LiMg2Mn3O8 in R3m by r2SCAN => D(E) averaged from about 0.4 eV below to about 0.4 eV above EF 0.219 states/eV per atom, electron spin polarization in an energy window around EF -54.93 %, maximum site-projected spin moment 2.543 μ_B
InGaSe₂ in #187 by r2SCAN+D3(BJ) => theoretical smallest valence-to-conduction band gap at the same k-point 0.842 eV
Ta in Im-3m, -1% biaxial strain in the (001) plane by CHGNet 0.3.0 (machine-learned potential) => mean atomic volume 18.3 A^3/atom; vs measured: unstrained Ta (Im-3m): volume 18.01 Å³/atom (diffraction)
Hf₃SiO₈ in #71, -1.5% biaxial strain in the (100) plane by HSE06@PBE => theoretical band gap 4.64 eV
Zr2Ti3N5 in R-3m by MACE-MPA-0 (machine-learned potential) => mean atomic volume 10.6 A^3/atom
Sn in Fm-3m by PBE (remark: doubtful) => average vF 14.42 10⁵ m/s
NbWSe₄ in #187, -2.4% biaxial strain in the (0001) plane by PBEsol => D(E) averaged from about 0.2 eV below to about 0.2 eV above EF 0.485 states/eV per atom
strontium monosilicide in #63 by PBE => D(E) averaged from about 0.2 eV below to about 0.2 eV above EF 0.373 states/eV per atom, average vF 3.818 10⁵ m/s
TaWCo₄ in #216 by r2SCAN => D(E) averaged from about 0.2 eV below to about 0.2 eV above EF 0.912 states/eV per atom, electron spin polarization in an energy window around EF 2.08 %, maximum site-projected spin moment 1.629 μ_B
aluminum nitride in #216 by PET-OMat-S (machine-learned potential) (remark: without LO-TO splitting) => highest Γ-point phonon frequency 635 1/cm; vs measured: AlN (F-43m): highest zone-centre phonon 646 cm⁻¹ (film, infrared spectroscopic ellipsometry)
Cu2ScGaO4 in P-3m1 by PW91 => theoretical band gap 0.86 eV
Fe₃PtPdNi in #38, +1.6% uniaxial strain along [100] by SevenNet-0 (machine-learned potential) => mean atomic volume 13.2 A^3/atom
SnSb₂Se₂Te₂, 2D sheet by r2SCAN (remark: doubtful) => electron affinity 4.24 eV
MnI2 in P4/mmm by MACE-MPA-0 (machine-learned potential) (remark: not the ground state; doubtful: it includes the strain energy of another functional's geometry) => formation energy from the elements -0.27 eV atom⁻¹; vs measured: MnI2 (P-3m1): formation enthalpy -242.8 kJ/mol, or -0.8388 eV/atom (298 K)
In₂AlN₃ in #119 by PBE => theoretical smallest valence-to-conduction band gap at the same k-point 0.412 eV
alpha-lead tin fluoride in #129 by rVV10 => effective mass of electrons 0.67 m0